First-principles data

formula; symmetry; theory; volume [Å³/atom]; lab value
RhPt2Cu5; I4/mmm; GGA-PBEsol; 13; -
MgHg2ZnS4; R3m; HSE; 24; -
V2Se3SH2; Pm; vdW-DF2; 17; -
VPdAu; I4mm; MACE-MPA-0 (machine-learned potential); 16; -
V12Ir3Rh; Fm-3; GGA-PBEsol; 13; -
GdAuSn; P63mc; GGA-PBEsol; 23; -
YLuO3; R-3; MACE-MPA-0 (machine-learned potential); 14; -
CoNi3Pt4Se16; P1; rVV10; 20; -
La2Pt8Cu2AlGa3; Pm; r²SCAN; 17; -
CuTiGe; I4/mmm; GGA-PBEsol; 14; -
CuIn2Sn2; C2/c; GGA-PBEsol; 23; -
BaMgPb; P4/nmm; PET-OMAD-S (machine-learned potential); 33; -
Ga3NPSb; P3m1; PET-MAD-S 1.6 (machine-learned potential); 20; -
TaNi6Ga; P4/mmm; SevenNet-0 (machine-learned potential); 12; -
TiCo8; C2/m; MACE-MPA-0 (machine-learned potential); 11; -
K2PtCl6-type potassium hexachlorotitanate; -; SevenNet-l3i5 (machine-learned potential); 28; volume = 26.08 Å³/atom (diffraction)